Simulation summary

r²SCAN predicts that ZnCuAl4O8 (F-43m) has a volume of 9.4 Å³ per atom.
PET-OMat-S (machine-learned potential) predicts that Ir4Co5 (I4/mmm) has a volume of 12.5 Å³ per atom.
PET-OMAD-S (machine-learned potential) gives ordered Cs0.5Rb0.5SrSb (P4mm) a volume of 45.2 Å³ per atom.
GGA-PBEsol predicts that Cs2Al2P2S (C2/m) has a volume of 27.1 Å³ per atom.
HSE06 predicts that beta-BeO has a volume of 7.1 Å³ per atom. When it is measured, the volume is 6.97 Å³/atom (diffraction).
GGA-PBEsol predicts that B4As3P (P-43m) has a volume of 13.1 Å³ per atom.
PET-OMAD-S (machine-learned potential) predicts that HfTiGa4Al6 (I-42m) has a volume of 17.0 Å³ per atom.
rigid-ion Morse (force field) predicts that NiSnO3 (nickel tin oxide) (R-3) has a volume of 11.3 Å³ per atom.
HSE06+D3 gives ordered PtSe1.5S0.5 (P2/m) a volume of 21.0 Å³ per atom.
rev-vdW-DF2 predicts that Ni5AlSeS (Cmcm) has a volume of 14.0 Å³ per atom.
PET-OMat-S (machine-learned potential) gives intermetallic Co7Cu3 (Amm2) a volume of 11.1 Å³ per atom.
GGA-PBEsol gives intermetallic V5Pd (C2/m) a volume of 13.2 Å³ per atom.
GGA-PBEsol predicts that TiAlPt10P2 (titanium aluminum platinum phosphide) (I4/mmm) has a volume of 14.9 Å³ per atom.
MACE-MPA-0 (machine-learned potential) predicts that Ca3RhIn3Ge2 (calcium rhodium indium germanide) (P-62m) has a volume of 23.2 Å³ per atom.
r²SCAN predicts that Sn4RuP4 (tin ruthenium phosphide) (P1) has a volume of 22.1 Å³ per atom.
PET-OMat-S (machine-learned potential) gives Ti3Te (titanium telluride) (Pm-3n) a volume of 17.6 Å³ per atom.